Calculated properties

## CaMn2As2 (space group P-3m1)
revPBE results
largest on-site spin moment: 3.582 μ_B

## FeMn2F10 (space group Pc)
r2SCAN results
largest on-site spin moment: 4.210 μ_B

## GaFeO3 (space group R32), (11-20) plane strained biaxially by +2.4%
PBE results
remark: not the ground state
largest on-site spin moment: 4.031 μ_B
ΔE vs. the undeformed cell: 10.19 meV/atom
average in-plane normal stress (+ tensile, − compressive): 6.476 GPa
lab value: unstrained GaFeO3 (Pna21): ordered moment 4.5 μB (for Fe, Fe2 site)

## ZnNi3O4 (space group R-3m), (0001) plane strained biaxially by -1%
vdW-DF results
largest on-site spin moment: 1.327 μ_B